Simulation summary

- CsNa2Bi (Fm-3m): LDA (remark: without LO-TO splitting) highest-frequency Γ mode without LO–TO splitting 128 cm^-1
- GeSSe (P6_3mc, no. 186): HSE06 effective mass of electrons 0.28 m_e
- Pb3O4 (Pbam): PBEsol strong optical absorption onset E_onset at 10 μm⁻¹ 2.164 eV, reflectance R at λ = 589 nm 27.59 %, refractive index n (λ = 589 nm) 3.153, imaginary part of the refractive index at 589 nm 0.411, refractive index n (λ = 193 nm) 1.801, imaginary part of the refractive index at 193 nm 1.767 [observed: Pb3O4 (P42/mbc): refractive index 2.42 (at 671 nm, mineralogical index in lithium light)]
- GaPdF6 (P-1, no. 2): PET-MAD-S 1.6 (machine-learned potential) B0 42 GPa
- ordered CdSe0.5Te0.5 (P-4m2, no. 115), uniaxial strain ∥ [100]: +2%: r2SCAN lowest optical phonon frequency at Γ (imaginary shown as negative) 37.92 cm^-1
- UCoAl4 (P-62m): PBEsol+SOC (remark: doubtful) magnetization M 0.2 μB/atom
- calcium astatide (P-3m1, no. 164), (0001) plane strained biaxially by +1%: r2SCAN+D3(BJ) (remark: doubtful) effective mass of electrons 0.21 m_e
- Al2GaIn5N4As4 (Pm, no. 6), same cell size and shape as In5GaAl2N4P4: PBEsol DOS within ~0.4 eV of EF 0.095 states/eV per atom
- MnNb2Se4 (C2/m, no. 12), treated as non-magnetic: PBEsol theoretical energy gap 0.0 eV
- Zn2N (P4_2/mnm, no. 136): BLYP formation enthalpy 0.2 eV atom⁻¹
- Ta3Pd (Cmcm): PET-OMat-S (machine-learned potential) formation enthalpy -0.1 eV atom⁻¹
- ZnYSbO (P4/nmm, no. 129): MN15 theoretical lowest direct bandgap 2.662 eV
- C6H4BrNO2 (P1), at 2 GPa: PBE0 theoretical energy gap 4.7 eV
- CdCsCO3F (P-6m2, no. 187): HSE06@PBE theoretical lowest direct bandgap 3.192 eV
- Co9B2Ge4 (I-42m, no. 121), +4.5% [001] uniaxial strain, lateral dimensions fixed: PBEsol+DMFT largest paramagnetic-state d-shell local moment at long times 0.321 μB, largest instantaneous d-shell magnetic moment 1.443 μB, ratio of the quasiparticle effective mass to the band mass 1.616
- In6P2AsSb3 (P3m1): PBEsol C44 19.04 GPa, VRH Poisson's ratio 0.298, estimated Vickers hardness (empirical correlation) 3.538 GPa, longitudinal sound speed in the polycrystalline material 3.875 km s⁻¹, transverse wave speed cT in a polycrystalline solid 2.077 km s⁻¹, Debye temperature from elastic constants 221.4 K
- TiAg3F7 (R3m, no. 160): LDA (remark: doubtful: it includes the strain energy of another functional's geometry) formation enthalpy -2.2 eV atom⁻¹
- RhNiCoSe4 (Cm, no. 8): BEEF-vdW DOS within ~0.2 eV of EF 0.637 states/eV per atom
- NbSnTiS6 (P-31c, no. 163): SCAN DOS within ~0.4 eV of EF 0.246 states/eV per atom
- ordered TiSe0.25Te1.75 (Pm, no. 6), same cell size and shape as Mo4SeTe7: vdW-DF-cx DOS within ~0.4 eV of EF 0.743 states/eV per atom
- Hf4MgC2As (P-6m2), +0.8% uniaxial strain along [0001]: r2SCAN DOS within ~0.2 eV of EF 0.512 states/eV per atom, energy difference ΔE with respect to the unstrained lattice 0.664 meV/atom, σ (uniaxial, tension positive) 1.540 GPa
- Mg4NiO5 (C2/m), spins up-up-down: PBEsol+U magnetization M 0.1 μB/atom
- Fe2CrMn5Mo4 (C2/m, no. 12): SOGGA volume 12 Å³ per atom
- wurtz-stannite GaCd2AgS4, (001) plane strained biaxially by -4.5%: GLLB-SC effective mass of electrons 0.17 m_e